Simulation summary

With PET-MAD-S 1.6 (machine-learned potential), we obtain for BaRa₂Ga₃Si₃H₃ (space group R3, #146) (on the lattice of BaRa2Al3Si3H3) a bulk modulus B0 of 42 GPa.
Calculations on CdYCu₄ (space group F-43m, #216) with r2SCAN yield a volume of 15.3 A^3/atom.
With mBEEF, we obtain for MnIr₃Al₂ (space group P-3m1, #164) (at 20 GPa) an electronic density of states near the Fermi level (within about 0.2 eV) of 0.307 states/eV per atom, a spin polarisation near the Fermi level of 74.15 % and a maximum spin magnetic moment on a single atom of 3.607 μB.
Calculations on CoCu4Ag4 (space group I4/mmm) with PBEsol (remark: not the ground state) yield an elastic stiffness c13 of 131.4 GPa, an elastic stiffness c33 of 154.2 GPa, an elastic stiffness c44 of 76.34 GPa, a maximum spin magnetic moment on a single atom of 1.532 μB, a Poisson's ratio from the Hill-averaged bulk and shear moduli of 0.372 and a speed of sound (longitudinal, polycrystalline) of 4.392 km s⁻¹.
Experimentally, Si (Fd-3m) has a volume of 20.02 Å³/atom (300 K, diffraction). Calculations on 2H-Si with optPBE-vdW yield a volume of 20.6 A^3/atom.
Calculations on Co5Pd4Ni (space group P3m1) (-2% uniaxial strain along [1-100]) with r2SCAN yield an electronic density of states near the Fermi level (within about 0.2 eV) of 0.839 states/eV per atom, a spin polarisation near the Fermi level of -67.76 % and a maximum spin magnetic moment on a single atom of 2.110 μB.
Calculations on CuGe₄Se₃Te₂ (space group I4mm, #107) with r2SCAN+rVV10 yield an electronic density of states near the Fermi level (within about 0.2 eV) of 0.387 states/eV per atom.
As measured, unstrained TaSe2 (P63/mmc) has a volume of 21.67 Å³/atom (diffraction). Calculations on 4H(b)-TaSe₂ (+2.4% biaxial strain in the (10-10) plane) with r2SCAN+D3(BJ) yield a volume of 22.8 A^3/atom.
With rVV10, we obtain for SrPtSb (space group P63/mmc) (remark: doubtful: it includes the strain energy of another functional's geometry) a heat of formation of -0.89 eV per atom.
Calculations on C₅H₅NO₃S (space group P2₁/c, #14) (at 2 GPa) with PET-OMat-S+D3(BJ) (machine-learned potential) yield a lowest optical phonon frequency at Γ (imaginary shown as negative) of 39.40 cm^-1.
With SevenNet-0 (machine-learned potential), we obtain for ZrPt₂Ga (space group P4₂/mmc, #131) an elastic stiffness c44 of 27.54 GPa, a Poisson's ratio from the Hill-averaged bulk and shear moduli of 0.424, a speed of sound (longitudinal, polycrystalline) of 4.046 km s⁻¹, a transverse elastic wave velocity in the polycrystal of 1.466 km s⁻¹ and a θD^el of 192.6 K.
With PBEsol, we obtain for Mg₂CuAs₂O₈ (space group P-1, #2) (remark: doubtful) a hole eff. mass (directional harmonic avg.) of 3.559 m_0.
Calculations on ordered Zn₀.₈₇₅Hg₀.₁₂₅Se₀.₈₇₅Te₀.₁₂₅ (space group P3m1, #156) (+1% uniaxial strain along [0001]) with r2SCAN yield a calculated minimum direct band gap of 0.552 eV.
Calculations on Cr₅Ni (space group Cmmm, #65) with rMS-RPBEl (remark: doubtful) yield an electronic density of states near the Fermi level (within about 0.2 eV) of 0.534 states/eV per atom, a spin polarisation near the Fermi level of 33.37 % and a maximum spin magnetic moment on a single atom of 2.112 μB.
With PET-OMAD-S (machine-learned potential), we obtain for BeMg₄Se₅ (space group I-4, #82) a volume of 24.0 A^3/atom.
With PBEsol, we obtain for Ca₇Sb₃O₂ (space group I4/mmm, #139) (on the lattice of Ca7Bi3O2) a bulk modulus B0 of 43 GPa.